Simulation summary

zinc blende cadmium monoxide | LAK | cell volume per atom 17.2 A^3/atom; vs experimental value: CdO (Fm-3m): volume = 12.94 Å³/atom (diffraction)
w-BN [P63mc], -4.5% uniaxial strain along [11-20], other dimensions held | G0W0+BSE | refractive index at 589 nm including excitonic effects 2.184; vs experimental value: unstrained BN (zincblende, F-43m): refractive index = 2.1
Ti3RhCo2 [P4/mmm] | PBEsol | cell volume per atom 13.3 A^3/atom
CaAlInO4 [#11] | LDA | E_form -2.75 eV/atom
ordered Sr0.5Ca0.5I2 [#10] | SevenNet-0+D3(BJ) (machine-learned potential) (remark: without LO-TO splitting) | highest-frequency Γ mode without LO–TO splitting 170 1/cm
Ca2MgTe3 [Cmcm] | PBEsol (remark: doubtful: the cell and its end members may not have kept one structure) | mixing energy relative to MgTe and CaTe in the P63mc structure 27.42 meV/atom
Cu2ZnHfS2Te2 [#42], pressure: 4 GPa | mBEEF | cell volume per atom 22.3 A^3/atom
SrCl2 (strontium dichloride) [#136], keeping the CaCl2 lattice | HSE06 | average nearest-neighbor distance 2.738 Å | avg. NN distance at the Sr site (6 neighbors) 2.759 Å
AsAt3 [#148] | LDA | cell volume per atom 37.8 A^3/atom
AlTe [Fm-3m], +0.75% uniaxial strain along [001] | PBEsol (remark: without LO-TO splitting) | highest-frequency Γ mode without LO–TO splitting 156 1/cm
TiRhPdAg [#47] | PET-MAD-S 1.6 (machine-learned potential) | isotropic shear modulus μ (Hill approximation) 76.12 GPa | polycrystalline Young's modulus (Hill) 198.6 GPa | isotropic Poisson ratio (VRH) 0.305 | polycrystalline longitudinal elastic wave velocity v_l 5.198 km/s | S-wave velocity of the polycrystalline material 2.756 km/s | elastic Debye temperature θ_D 370.8 K
HfRhPtAu [#47] | optB86b-vdW | E_form -0.85 eV/atom
A15 Nb3Ir | PBEsol | isotropic Poisson ratio (VRH) 0.303 | polycrystalline longitudinal elastic wave velocity v_l 5.741 km/s | S-wave velocity of the polycrystalline material 3.051 km/s | elastic Debye temperature θ_D 397.4 K; vs experimental value: Debye temperature = 409 K (A15)
Ba2MgCdAu4Zn2 [C222] | r2SCAN | density of states N(E) averaged over approximately E_F ± 0.4 eV 0.433 states/eV per atom | isotropic shear modulus μ (Hill approximation) 16.18 GPa | polycrystalline Young's modulus (Hill) 44.35 GPa | highest Γ-point phonon frequency of the simulation cell 243.1 1/cm | mixing energy relative to BaMgAu2Zn and BaCdAu2Zn in the I-4m2 structure -3.113 meV/atom | isotropic Poisson ratio (VRH) 0.370
Si2SO3 [#5] | AFQMC | atomization energy per atom 5.877 eV/atom
Cu2CdSiS2Se2 [Fmm2], at 2 GPa | HSE06 | theoretical E_g^dir 1.983 eV